Computed values

moschelite (HgI), +0.75% uniaxial strain along [100] by MACE-MPA-0+D3(BJ) (machine-learned potential) => volume per atom 36.3 Å^3/atom [experiment: unstrained HgI (I4/mmm): volume 35.39 Å³/atom (diffraction)]
Ba2AuGaCl8 [P4mm] by DFT (PBE) (remark: doubtful: it includes the strain energy of another functional's geometry) => enthalpy of formation -1.54 eV/atom
Pd3AgCuIn [P3m1] by DFT (PBEsol) => theoretical density 11.03 g cm⁻³, ⟨dNN⟩ 2.656 angstrom, unit cell dimension a 4.406 angstrom, lattice constant c 5.423 angstrom, mean first-shell distance at the Pd site 2.837 angstrom
FeCo2Pd [P4/mmm] by DFT (PBEsol) (remark: without LO-TO splitting) => top zone-centre optical mode 263 cm^-1
LiTaO3 [P4/mbm] by r2SCAN meta-GGA => calculated bandgap 2.55 eV [experiment: LiTaO3 (R3c): band gap 4.7 eV]
rutile VO2 [P42/mnm] by DFT-LDA => electronic density of states near the Fermi level (within about 0.2 eV) 0.789 states/eV per atom, G_Hill 123.7 GPa, Hill-averaged Young's modulus 323.2 GPa, elastic constant C11 358.7 GPa, elastic constant C12 274.9 GPa, elastic constant C13 194.8 GPa
YCoSn [Pnma] by DFT (PBE) => enthalpy of formation -0.50 eV/atom
Ta2PdSe6, freestanding sheet by DFT (PBEsol) => unit cell dimension a 3.348 angstrom, lattice parameter b 18.75 angstrom, ⟨dNN⟩ 2.518 angstrom, z_max − z_min of the atomic positions 3.908 angstrom, minimum first-shell coordination distance d_min of Pd 2.448 angstrom, distance from palladium to the furthest atom in its first coordination sphere 2.450 angstrom
Co3Ni2Si10 [C2/m], +1.5% uniaxial strain along [010] by SCAN => calculated bandgap 0.00 eV
TaNbWC3 [P3m1], -1.5% biaxial strain in the (0001) plane by optB86b-vdW => electronic density of states near the Fermi level (within about 0.2 eV) 0.399 states/eV per atom
TiNbAlC [P-6m2], +3% uniaxial strain along [0001] by DFT (PBE) => calculated bandgap 0.00 eV
HfZrTi2N4 [Pmmm] by SevenNet-l3i5 (machine-learned potential) => enthalpy of formation -1.71 eV/atom
VCr3Si4 [R3], +1.6% biaxial strain in the (0001) plane by DFT (PBEsol) => unit cell dimension a 6.565 angstrom, lattice constant c 7.903 angstrom, theoretical density 5.393 g cm⁻³, ⟨dNN⟩ 2.322 angstrom, minimum first-shell coordination distance d_min of Si 2.308 angstrom, distance from silicon to the furthest atom in its first coordination sphere 2.901 angstrom
BiTe [P-3m1], +2.4% biaxial strain in the (0001) plane by GFN1-xTB (tight binding) => volume per atom 31.3 Å^3/atom [experiment: unstrained BiTe (P-3m1): volume 33.89 Å³/atom (diffraction)]
WMo2N3 [P6_3/mmc] by SCAN => calculated bandgap 0.00 eV
Ba3Fe2TeO9 [P6_3mc] by r2SCAN meta-GGA => magnetization M 0.00 μB/atom
Y4MnO7 [C2/m] by PBE+U => unit cell dimension a 12.66 angstrom, lattice parameter b 3.945 angstrom, lattice constant c 8.976 angstrom, angle between the a and c axes of the conventional cell 133.0 deg
Cd2Hg5S7 [R3m] by PET-MAD-S 1.6 (machine-learned potential) => enthalpy of formation -0.40 eV/atom
Na2MnZnSb2 [P-4m2], +3% biaxial strain in the (001) plane by DFT (PBE) => strain perpendicular to the (001) plane -2.100 %
InScPI [P4mm] by rev-vdW-DF2 => theoretical density 4.404 g cm⁻³, ⟨dNN⟩ 2.854 angstrom, unit cell dimension a 3.688 angstrom, lattice constant c 8.808 angstrom, average distance from the Sc site to its 5 nearest neighbors 2.686 angstrom
HfSnS4 [P3m1] by DFT-LDA => average electron effective mass 0.49 m_e
Ga2PAs [Cm], +0.8% uniaxial strain along [001] by DFT (PBEsol) => average electron effective mass 0.15 m_e
wurtzite GaN, +1.5% biaxial strain in the (11-20) plane by GFN1-xTB (tight binding) (remark: without LO-TO splitting) => top zone-centre optical mode 442 cm^-1 [experiment: unstrained GaN (P63mc): highest zone-centre phonon 692 cm⁻¹ (300 K, inelastic x-ray scattering)]
PtAg3 [Pm-3m] by CHGNet 0.3.0 (machine-learned potential) => volume per atom 17.1 Å^3/atom
Zr2WVN4 [Cm] by rev-vdW-DF2 => volume per atom 11.0 Å^3/atom
Bi2STe2 [R3m] by PBEsol+D3(BJ) => average electron effective mass 0.13 m_e
KAgH2O2 [Pm] by PBE+D3(BJ) (remark: doubtful: it relaxed to a cell whose proportions differ from the given one's by over 8%) => volume per atom 13.5 Å^3/atom
ordered Ba0.5Sr0.5HfO3 [P4/mmm], -2% biaxial strain in the (001) plane by GLLB-SC (remark: doubtful) => harmonic average of the effective mass of holes over crystal directions 1.562 m_e
TlScF4 [P4/mmm] by DFT-LDA (remark: without LO-TO splitting) => top zone-centre optical mode 560 cm^-1
4H-Si, +3% biaxial strain in the (11-20) plane by PBE0 => calculated bandgap 1.57 eV [experiment: unstrained Si (diamond structure, Fd-3m): band gap 1.1 eV (0 K)]
Pd4Au3Ag2In3 [P-3m1] by WC (remark: doubtful: it includes the strain energy of another functional's geometry) => enthalpy of formation -0.31 eV/atom
NbTaSi2 [Pmmm] by DFT-LDA => enthalpy of formation -0.33 eV/atom